DFT results

Task: estimate the PBE result for C15 NbCo$_2$ (Fd-3m) (+2% (001) biaxial strain, out-of-plane dimension fixed).
Answer: DOS within ~0.2 eV of E$_F$ 1.743 states/eV per atom and average in-plane stress (tensile positive) 9.567 GPa

Task: estimate the PBE result for AgCuAl$_2$Se$_4$ (I-4).
Answer: electron effective mass 0.12 m_0

Task: estimate the PBEsol result for Sc$_6$GaN$_7$ (Immm) (-1% equibiaxial strain in (001)) (remark: doubtful: the gap is so narrow that the bands may be crossed or inverted).
Answer: theoretical lowest direct band-gap energy E$_{dir}$ 0.328 eV

Q: What does PET-MAD-S 1.6 (machine-learned potential) give for SnSiGe2 (P3m1) (+3.6% uniaxial strain along [1-100], other dimensions held)?
A: The strain energy per atom is 10.02 meV per atom and the stress along the uniaxial loading direction (positive for tension) is 3.545 GPa.

Task: estimate the PBEsol result for Hf2ZrS6 (Immm).
Answer: density ρ 6.046 g/cm3, mean distance to the closest neighbouring atom 2.664 angstrom, a 4.362 angstrom, b lattice parameter 6.168 angstrom, unit-cell edge length c 13.08 angstrom and mean bond length between the S site and its 4 nearest neighbours 2.671 angstrom

Experimentally, CsPbF3 (Pm-3m) has a volume of 22.12 Å³/atom (diffraction).
Q: What does LDA give for cubic cesium lead fluoride (Pm-3m)?
A: The cell volume per atom is 21.0 Å³/atom.

Task: estimate the PBE result for a 2D form of MoS$_2$ (molybdenum disulfide) (+4.5% equibiaxial in-plane strain).
Answer: harmonic mean of the directional hole effective masses 1.396 m_0, strain energy per atom 55.33 meV per atom and mean in-plane stress (σ$_{xx}$ + σ$_{yy}$)/2 (negative in compression) 6.226 N/m

Q: What does MACE-MPA-0 (machine-learned potential) give for Cs$_2$PbSnIBr$_5$ (Pmmm)?
A: The cell volume per atom is 44.0 Å³/atom.